Crystal & Space group & System & Functional & Remark & Calculated bandgap [eV] & expt. \\
\hline
tin(IV) selenide & No. 72 & - & GW (G0W0 from PBEsol) & - & 2.3 & SnSe2 (P-3m1): optical gap 1.21 eV (300 K, piezoreflectance) \\
NBT & No. 12 & - & HSEsol & - & 4.0 & NaBiTi2O6 (alloy, R3c): band gap 3.26 eV (diffuse reflectance) \\
Mo1 S1 Se1 & No. 186 & [1-100] axis strained by +1.6%, remaining dimensions unchanged & GW (G0W0 from PBE) & doubtful & 1.0 & Mo1 S1 Se1 (P3m1): optical gap 1.78 eV (film, 1 layer, 0 K, photoluminescence of the neutral exciton) \\
ordered CdS0.5Se0.5 & No. 156 & - & GW (G0W0 from LDA) & - & 1.2 & - \\
B1 magnesia & - & at 9 GPa & PBE & - & 5.3 & MgO (magnesia, Fm-3m) at ambient pressure: band gap 7.8 eV \\
C1 Ge2 Si9 & No. 156 & - & GFN1-xTB (tight binding) & - & 0.0 & - \\
thiospinel CuTi2S4 & - & (001) plane strained biaxially by -2% & PBE & - & 0.0 & unstrained CuTi2S4 (spinel, Fd-3m): band gap 0 eV (metallic, no gap) \\
inverse perovskite Ba3PbO & - & (001) plane strained biaxially by -1.6% & B3LYP & - & 0.5 & - \\
Pb2BiNbO6 & Pmm2 & - & LAK & - & 1.8 & - \\
zinc-blende ZnSe & - & - & HSE06@PBE & - & 2.4 & band gap 2.67 eV (300 K, direct) \\
Cd6 S3 Se2 Te1 & No. 8 & - & PBE0@PBE & - & 2.0 & - \\
BaMgAgN & F-43m & - & PBE & doubtful: so small a gap may close between the k-points & 0.0 & - \\
ordered InGa0.5Al0.5O3 & No. 187 & at 9 GPa & WC & - & 2.0 & - \\
ordered Mg0.25Zn0.75O & No. 38 & (010) in-plane biaxial strain of -3.6%, no out-of-plane cell relaxation & PBE+D3(BJ) & - & 1.4 & Mg0.25Zn0.75O (alloy, wurtzite, P63mc): band gap 3.8 eV (film, 300 K, optical absorption) \\
ordered PtSi0.25Ge0.75 & No. 6 & (100) plane strained biaxially by +3% & rSCAN & - & 0.0 & - \\
S1 Te3 Ti1 W1 & No. 164 & - & PBE & - & 0.0 & - \\
beta-silicon nitride & - & starting from the P63 structure & SCAN & - & 4.9 & Si3N4 (c (cubic), Fd-3m): band gap 4.8 eV \\
W3MoSe4Te4 & P3m1 & - & HSE06 & - & 0.6 & - \\
Nb1 O6 Sr2 Ti1 & No. 123 & uniaxially strained by -2% along [001] & r²SCAN+SOC & - & 0.0 & - \\
elpasolite Rb2KFeF6 & - & - & revPBE & - & 1.8 & - \\
wurtzite GaN & P63mc & +1.5% biaxial strain in the (0001) plane, other dimensions held & HSE06@PBE & - & 3.0 & unstrained GaN (wurtzite, P63mc): band gap 3.4 eV (at Γ) \\
Mo1 Re2 Ta1 & No. 10 & - & r2SCAN & - & 0.0 & - \\
AlB5As6 & P-6m2 & - & HSE06 & - & 0.8 & - \\
hcp metallic rhodium & - & uniaxially strained by +1% along [0001] & revPBE & - & 0.0 & unstrained Rh (phase not stated): band gap 0 eV (a metal, no gap) \\
Mn1 N2 O6 & No. 205 & uniaxially strained by +2% along [111] & PBE & - & 1.5 & - \\
In6 S5 Te1 & - & isolated sheet, uniaxially strained by +0.75% along a shortest lattice vector & r²SCAN+rVV10 & - & 2.3 & - \\
ordered Si0.5Sn0.25Ge0.25O2 & No. 35 & - & WC & - & 1.9 & - \\
hexagonal diamond (carbon) & - & (0001) plane strained biaxially by +2% & GW (G0W0 from PBE) & - & 4.6 & unstrained C (diamond II, Fd-3m): band gap 5.47 eV \\
BiTeCl & P63mc & +0.8% biaxial strain in the (0001) plane & r²SCAN+D3(BJ) & - & 1.4 & BiTeCl (P63mc): band gap 0.77 eV (an absorption edge that doping may raise slightly, at 5 K, by infrared transmission, on thin flakes) \\
LuTe & P63/mmc & - & PBE & - & 0.0 & - \\
Ag1 Cu2 Ni1 & No. 3 & (001) plane strained biaxially by +4.5% & LDA & - & 0.0 & - \\
diantimony pentoxide & No. 14 & - & B3LYP & - & 2.1 & Sb2O5 (phase not stated): band gap 3.0 eV (anodic passive film on the metal) \\